Simulation summary

r2SCAN run on intermetallic Sc8Zr (space group Fmm2) finished: magnetic moment per atom = 0.27 Bohr magnetons per atom
r²SCAN+rVV10 run on manganese platinum antimonide MnPtSb6 (space group C2/m) finished: magnetic moment per atom = 0.00 Bohr magnetons per atom
r2SCAN run on intermetallic Pd2Pt9Cu (space group P4/mmm) finished: magnetic moment per atom = 0.05 Bohr magnetons per atom
r2SCAN run on CuMnTe3 (space group P-1) finished: magnetic moment per atom = 0.61 Bohr magnetons per atom
r2SCAN run on intermetallic Mn3Rh4Ga (space group I4/mmm) finished: magnetic moment per atom = 0.00 Bohr magnetons per atom
r²SCAN+U+rVV10 run on barium manganese bromide Ba2MnBr6 (space group P2_1/c) finished: magnetic moment per atom = 0.00 Bohr magnetons per atom
r2SCAN run on intermetallic Ti3IrPd2 (space group P4/mmm) finished: magnetic moment per atom = 0.00 Bohr magnetons per atom
r²SCAN+rVV10 run on C16H14N2NiO5 (space group P-1) finished: magnetic moment per atom = 0.00 Bohr magnetons per atom
r2SCAN run on PuClF2 (space group Cmcm) finished: magnetic moment per atom = 1.25 Bohr magnetons per atom
r²SCAN+U run on sodium cobalt scandium chloride NaCoScCl6 (space group P-31c) finished: magnetic moment per atom = 0.33 Bohr magnetons per atom
r2SCAN run on KEuF4 (space group Pnma) finished: magnetic moment per atom = 1.00 Bohr magnetons per atom
r²SCAN+U run on strontium cobalt oxide SrCoO3 (space group R-3m) finished: magnetic moment per atom = 0.60 Bohr magnetons per atom [experiment: SrCoO3 (cubic perovskite, Pm-3m): saturation moment per atom 0.5 μB]